We ran DFT (PBE) on Na2TaNbO6 in R3 (+1.5% uniaxial strain along [0001]) and found that its cell parameter a is 5.529 Å, its c lattice constant is 14.03 Å, its density ρ is 5.577 g cm⁻³, its ⟨dNN⟩ is 2.021 Å, its maximum distance from Na to its first-shell neighbors is 2.586 Å and its mean lateral strain ε_lat is -0.336 %.
When TiW₃C₂N₂ in P3m1 (uniaxially strained by -0.8% along [1-100]) is calculated with DFT (PBEsol), the cell parameter a is 2.867 Å, the c lattice constant is 11.23 Å, the density ρ is 13.46 g cm⁻³, the ⟨dNN⟩ is 2.150 Å, the shortest W–neighbor distance in the first coordination shell is 2.127 Å and the maximum distance from W to its first-shell neighbors is 2.210 Å.
When lithium beryllium nitride (LiBeN) in P2₁/c is calculated with DFT (PBEsol), the cell parameter a is 4.513 Å, the lattice parameter b is 4.709 Å, the c lattice constant is 5.787 Å, the density ρ is 1.983 g cm⁻³, the ⟨dNN⟩ is 1.767 Å and the ∠(a, c) of the conventional cell is 125.3 deg.
We ran DFT (PBE) on hafnium tantalum niobium nitride (HfTaNb₂N₄) in C2/m (uniaxially strained by +1% along [100]) and found that its cell parameter a is 10.51 Å, its lattice parameter b is 3.132 Å, its c lattice constant is 5.469 Å, its density ρ is 11.24 g cm⁻³, its ⟨dNN⟩ is 2.190 Å and its shortest N–neighbor distance in the first coordination shell is 2.163 Å.
When Sn2Pt2S7Se in Cm is calculated with DFT (PBE), the cell parameter a is 12.65 Å, the lattice parameter b is 7.287 Å, the c lattice constant is 7.443 Å, the density ρ is 5.513 g cm⁻³, the ⟨dNN⟩ is 2.446 Å and the ∠(a, c) of the conventional cell is 125.2 deg.
When GeSi₃ in R-3m is calculated with r2SCAN meta-GGA, the cell parameter a is 4.894 Å, the c lattice constant is 12.77 Å, the density ρ is 2.950 g cm⁻³ and the ⟨dNN⟩ is 2.474 Å.
When Mg2HgZnO4 in P4mm (P4mm order with 57% unlike pairs) is calculated with DFT (PBE), the cell parameter a is 2.989 Å, the c lattice constant is 10.60 Å, the density ρ is 6.641 g cm⁻³ and the ⟨dNN⟩ is 2.070 Å.
When hexagonal RbMgF₃ in P6₃/mmc (under biaxial strain of -1.2% in the (0001) plane) is calculated with DFT (PBEsol), the cell parameter a is 5.759 Å, the c lattice constant is 14.33 Å, the density ρ is 4.036 g cm⁻³, the ⟨dNN⟩ is 2.168 Å, the shortest Rb–neighbor distance in the first coordination shell is 2.864 Å and the maximum distance from Rb to its first-shell neighbors is 3.037 Å. In the lab, unstrained RbMgF3 (6-layer polytype, P63/mmc) shows a = 5.837, c = 14.209 Å (single crystal, 301 K, single-crystal X-ray diffraction).
When Al₄AsSb₃ in I-42m (under biaxial strain of +1.2% in the (001) plane) is calculated with DFT (PBEsol), the cell parameter a is 6.120 Å, the c lattice constant is 11.93 Å, the density ρ is 4.076 g cm⁻³, the ⟨dNN⟩ is 2.564 Å, the shortest Al–neighbor distance in the first coordination shell is 2.499 Å and the maximum distance from Al to its first-shell neighbors is 2.692 Å.
When lanthanum silver vanadium oxide (LaAgV₂O₆) in P4/mmm (at 4 GPa) is calculated with DFT (PBE), the cell parameter a is 3.819 Å, the c lattice constant is 7.664 Å, the density ρ is 6.606 g cm⁻³, the ⟨dNN⟩ is 2.050 Å, the shortest V–neighbor distance in the first coordination shell is 1.828 Å and the maximum distance from V to its first-shell neighbors is 2.004 Å.
When Sr2HfSnO6 in P4/mbm is calculated with DFT (PBE), the cell parameter a is 5.777 Å, the c lattice constant is 8.289 Å, the density ρ is 6.825 g cm⁻³ and the ⟨dNN⟩ is 2.186 Å.
We ran DFT (PBE) on Ge₂N₂O in Imm2 (uniaxially strained by +3% along [010]) and found that its cell parameter a is 3.106 Å, its lattice parameter b is 9.608 Å, its c lattice constant is 4.867 Å, its density ρ is 4.329 g cm⁻³, its ⟨dNN⟩ is 1.814 Å and its shortest Ge–neighbor distance in the first coordination shell is 1.791 Å.